Computed values

PBEsol run on YbB6 (Pm-3m) finished: V/N = 9.8 Å³/atom
PBE run on nickel(II) niobate (Pbcn, no. 60) finished: V/N = 11.4 Å³/atom; vs experiment: volume = 11.09 Å³/atom (diffraction)